Calculated properties

1. Ni6GaSn [P-6m2]: LDA volume 11.4 Å³/atom
2. tetragonal YGa3Te4 [I422]: SevenNet-0 (machine-learned potential) lowest optical phonon at the zone centre (negative if imaginary) -48.72 cm⁻¹
3. tetragonal RuO2 [P42/mnm]: PBE (remark: without LO-TO splitting) top optical phonon 680 cm-1; vs observed: highest zone-centre phonon 716 cm⁻¹ (rutile, single crystal, B2g, highest of Raman-active modes only, Raman scattering)
4. fluorite-type CoSi2 [Fm-3m], -4.5% biaxial strain in the (001) plane, other dimensions held: LDA lowest optical phonon at the zone centre (negative if imaginary) 377.7 cm⁻¹
5. rock-salt RbF: GW (G₀W₀@PBE) theoretical smallest direct gap 8.798 eV; vs observed: band gap 10.3 eV
6. monoclinic ordered GaAs0.25Sb0.75 [Cm], at a pressure of 1.5 GPa: PBEsol theoretical band gap 0.00 eV; vs observed: GaAs0.25Sb0.75 (alloy, F-43m) at ambient pressure: band gap 0.68 eV (polycrystal, 300 K, optical)
7. KYF4 [R-3m], -1.2% uniaxial strain along [11-20]: PBEsol theoretical smallest direct gap 7.234 eV
8. orthorhombic RbPdNiF5 [Imma]: PBE+U volume 15.9 Å³/atom
9. MnBi2S4, sheet: LDA ionization energy 5.62 eV
10. tetragonal HfWSe5 [I4mm]: LAK theoretical band gap 0.00 eV
11. trigonal Hg2Zn2S3Se [P3m1]: PET-OMAD-S (machine-learned potential) (remark: without LO-TO splitting) top optical phonon 310 cm-1
12. 2H-ZnS, uniaxial [0001] strain of +1.5%: HSE06@PBE theoretical band gap 3.36 eV; vs observed: unstrained ZnS (2H, P63mc): band gap 3.91 eV (2 K, gap at Gamma)